formula	symmetry	system	theory	remark	result	experiment
wurtzite indium mononitride	#186	under uniaxial strain of +1.5% in the [1-100] direction	r2SCAN meta-GGA	-	lattice constant a 3.586 Å; lattice constant c 5.707 Å; density 6.802 g/cm³; mean distance to the nearest neighbour 2.167 Å; shortest distance from N to its first shell of neighbours 2.167 Å; longest distance from N to its first shell of neighbours 2.176 Å	unstrained InN (P63mc): density 6.81 g/cm³ (298 K); unstrained InN (wurtzite, P63mc): a = 3.538, c = 5.704 Å (295 K, synchrotron powder XRD)
Rh2Cu3	R-3m	+1% biaxial strain in the (0001) plane	DFT (PBEsol)	-	density of states within about 0.2 eV of the Fermi level 0.879 states/eV per atom; energy relative to the unstrained cell 3.262 meV/atom; mean in-plane stress, positive in tension 3.904 GPa	-
Heusler MgPd2In	-	-	DFT (PBEsol)	without LO-TO splitting	highest zone-center phonon frequency 252 cm⁻¹	-
CdZnSi2P4	#82	-	DFT (PBEsol)	-	long-wavelength refractive index (mean over directions) 3.328	-
MgPt2In	I4/mmm	+3% biaxial strain in the (001) plane	HSE06 hybrid DFT	-	volume 16.8 Å³ per atom	-
BaAuGe3	I4mm	-	vdW-DF3-opt2	-	density of states within about 0.4 eV of the Fermi level 0.288 states/eV per atom	-
FeNi4	Immm	+3% biaxial strain in the (100) plane, other dimensions held	r2SCAN meta-GGA	-	net magnetic moment 1.18 μB per atom	unstrained Fe0.2Ni0.8 (alloy, Fm-3m): saturation moment per atom 1.04 μB
TaNbNi2Ga2	#115	-	HSE06 hybrid DFT	-	calculated band gap 0.23 eV	-
Ti2NbSn	#123	-	RPA@r2SCAN	-	formation energy -0.31 eV per atom	-
KZnP	#194	at the lattice parameters of RbZnP	MACE-MPA-0 (machine-learned potential)	without LO-TO splitting	highest zone-center phonon frequency 264 cm⁻¹	-
LaPtSb	I41md	-	DFT (PBEsol)	-	formation energy -1.13 eV per atom	-
RbY2TlS4	P-6m2	-	DFT (PBEsol)	-	elastic Debye temperature 269.1 K	-
NbW2Mo	F-43m	-	SCAN+rVV10	-	volume 16.0 Å³ per atom	-
LaCoH6	#166	-	BLYP	-	formation energy -0.46 eV per atom	-
Na2TeBr4I2	#12	-	DFT (PBEsol)	-	hole mass (harmonic mean over directions) 2.101 m_e; shear modulus (Hill average) 4.57 GPa; Young's modulus (Hill average) 12.25 GPa; Poisson's ratio (Hill average) 0.340; longitudinal speed of sound in a polycrystal 2.129 km/s	-
HgCd2Zn3Te6	#156	-	mTASK	-	mean electron effective mass 0.12 electron masses	-